{"compound": "NiTe2O5", "space_group": "Pnma, No. 62", "method": "r2SCAN+U", "mass per unit volume [g/cc]": 5.68, "E_hull (compound itself excluded from the hull) [meV/atom]": 8, "experiment": "density 5.71 g/cm³ (single crystal)"}
{"compound": "Zn2PbSiAs4", "space_group": "I-4, No. 82", "method": "strained cells' stresses (r2SCAN)", "longitudinal modulus CL as entered in AMSET [GPa]": 113}
{"compound": "CsCl-type strontium oxide", "method": "PBE0", "remark": "without LO-TO splitting", "highest-frequency Γ mode without LO–TO splitting [cm-1]": 121, "experiment": "SrO (Fm-3m): highest zone-centre phonon 227 cm⁻¹ (infrared dielectric response)"}
{"compound": "TbMn4Si2", "space_group": "P42/mnm, No. 136", "system": "(211)-oriented surface", "method": "r2SCAN", "surface energy per unit area [J/m2]": 1.61}
{"compound": "Ga2AlN3", "space_group": "Imm2, No. 44", "method": "r2SCAN", "κL along the highest-κ direction at 300 K (r2SCAN, BTE) [W/mK]": 149.62}
{"compound": "LiPrIn2", "space_group": "Fm-3m, No. 225", "method": "Meep, on r2SCAN+rVV10", "dense-line contrast of the mask [%]": 94.8, "two-pitch best-focus delta of the mask [nm]": 14.4}
{"compound": "Mn6Co6Ga3Ge", "space_group": "R3m", "system": "(11-20) surface", "method": "r2SCAN", "vacuum work function [eV]": 4.65}
{"compound": "CaYCuAs2", "space_group": "P63mc, No. 186", "system": "(10-13)-oriented surface", "method": "r2SCAN", "surface energy per unit area [J/m2]": 1.15}